DFT results

Cs2F10OV2 (P2/c, No. 13) by PBE+U -> magnetic moment 0.00 μB per atom
AsO4V (Cmcm, No. 63) by GGA-PBE -> magnetic moment 0.33 μB per atom
CrLaLiO4 (P4/nmm, No. 129) by r²SCAN -> magnetic moment 0.00 μB per atom
LaLuNi2O6 (Imm2, No. 44), spins ferromagnetic by PBE+U -> magnetic moment 0.20 μB per atom
Ba3Re2MnO9 (P63/mmc) by r²SCAN -> magnetic moment 0.00 μB per atom
MnPbF6 (P4/mmm) by GGA-PBE -> magnetic moment 0.48 μB per atom
FeMnNiPt (Pmmm, No. 47), +3% biaxial strain in the (001) plane by GGA-PBEsol -> magnetic moment 0.00 μB per atom
YCo4B (P6/mmm) by GGA-PBE -> magnetic moment 0.63 μB per atom; vs experiment: saturation moment per atom = 0.442 μB (CeCo4B type, 4.2 K)
Fe2HgSb4Zn (P-3m1, No. 164) by GGA-PBE -> magnetic moment 0.28 μB per atom
CoFeNi (P3m1, No. 156), on the lattice of FeCoPd by GGA-PBEsol -> magnetic moment 1.68 μB per atom; vs experiment: unstrained Fe0.333Co0.333Ni0.333 (alloy, Fm-3m): saturation moment per atom = 1.702 μB (5 K, SQUID magnetometry)
Mn2Fe3 (Fmmm), -2.4% uniaxial strain along [010] by GGA-PBEsol -> magnetic moment 1.56 μB per atom
hexagonal close-packed Ni, +1.6% uniaxial strain along [1-100], other dimensions held by GGA-PBEsol -> magnetic moment 0.64 μB per atom; vs experiment: unstrained Ni (fcc, Fm-3m): saturation moment per atom = 0.606 μB (0 K)